Q: What does PET-OMat-S (machine-learned potential) give for hexagonal Fe3Sn (space group P63/mmc) (+0.5% (10-10) biaxial strain)?
A: The cell volume per atom is 14 Å^3/atom.
Experiment gives unstrained Fe3Sn (P63/mmc) a volume of 13.98 Å³/atom (diffraction).

Q: What does SG4 give for rhombohedral La4Zn2Ga (space group R-3m)?
A: The cell volume per atom is 27 Å^3/atom.

Task: estimate the mBEEF result for rhombohedral BaSrTl2I6 (space group R3).
Answer: cell volume per atom 52 Å^3/atom

Q: What does PBEsol give for tetragonal AuHg2AlSe4 (space group I-42m)?
A: The cell volume per atom is 26 Å^3/atom.

Task: estimate the PET-OMat-S (machine-learned potential) result for Mg2CdZnSe4 (space group I-42m).
Answer: cell volume per atom 27 Å^3/atom

Task: estimate the PBEsol result for orthorhombic PtLi (space group Pmmn).
Answer: cell volume per atom 14 Å^3/atom
Experimentally, PtLi (P-6m2) has a volume of 13.62 Å³/atom (diffraction).

Q: What does PET-OMAD-S (machine-learned potential) give for tetragonal calcium carbide (CaC2) (space group I4/mmm)?
A: The cell volume per atom is 15 Å^3/atom.
As measured, CaC2 (P-1) has a volume of 16.32 Å³/atom (diffraction).

Task: estimate the PET-OMat-S (machine-learned potential) result for hexagonal ZrSe (space group P63/mmc).
Answer: cell volume per atom 20 Å^3/atom

Task: estimate the r2SCAN result for monoclinic RbAg2AuS2 (space group C2/m) (C2/m atomic arrangement with 33% mixed pairs).
Answer: cell volume per atom 28 Å^3/atom

Task: estimate the PET-OMat-S (machine-learned potential) result for monoclinic Cd5ZnS2Te4 (space group Cm) (-1.5% (001) biaxial strain).
Answer: cell volume per atom 31 Å^3/atom

Task: estimate the r2SCAN result for MgHgZn2Te2Se2 (space group P1).
Answer: cell volume per atom 28 Å^3/atom

Q: What does PBEsol+U give for trigonal CdZn2SeTe2 (space group P3m1)?
A: The cell volume per atom is 28 Å^3/atom.

Task: estimate the EAM (force field) result for CoPtNi2 (space group I-4m2).
Answer: cell volume per atom 12 Å^3/atom

Task: estimate the EAM (force field) result for CuMoFe2Pt4 (space group P4/mmm) (+1.5% biaxial strain in the (001) plane).
Answer: cell volume per atom 14 Å^3/atom

Q: What does PBEsol give for monoclinic InAlBSb3 (space group Cc)?
A: The cell volume per atom is 27 Å^3/atom.

Q: What does PET-OMat-S (machine-learned potential) give for FeCo3Pt (space group P21/m) (at 12 GPa)?
A: The cell volume per atom is 11 Å^3/atom.

Q: What does LDA give for TiRhPtCu (space group Pmmm) (at 6 GPa)?
A: The cell volume per atom is 13 Å^3/atom.

Task: estimate the PBEsol result for γ-Cu3Sn (space group Fm-3m) (external pressure of 4 GPa).
Answer: cell volume per atom 14 Å^3/atom
When Cu3Sn (Cmcm) at ambient pressure is measured, the volume is 14.29 Å³/atom (293 K, diffraction).

Task: estimate the PET-MAD-S 1.6 (machine-learned potential) result for hexagonal ScCuPb (space group P-62m) (-0.8% (10-10) biaxial strain).
Answer: cell volume per atom 20 Å^3/atom

Q: What does PET-OMat-S (machine-learned potential) give for orthorhombic MnRu5Co6 (space group Cmmm)?
A: The cell volume per atom is 12 Å^3/atom.

Task: estimate the PET-MAD-S 1.6 (machine-learned potential) result for orthorhombic lanthanum oxide (La2O3) (space group Pnma).
Answer: cell volume per atom 16 Å^3/atom
As measured, La2O3 (Ia-3) has a volume of 18.62 Å³/atom (diffraction).

Task: estimate the r2SCAN result for cubic Ti3Te (space group Pm-3n) (+1% uniaxial strain parallel to [001]).
Answer: cell volume per atom 17 Å^3/atom

Q: What does HSE06+D3 give for orthorhombic carbon dioxide (CO2) (space group Pbcn) (external pressure of 4 GPa)?
A: The cell volume per atom is 12 Å^3/atom.
In experiments on CO2 (Pa-3) at ambient pressure, the volume is 14.82 Å³/atom (150 K, diffraction).

Task: estimate the rev-vdW-DF2 result for trigonal VSnPt2S8 (space group P3m1).
Answer: cell volume per atom 19 Å^3/atom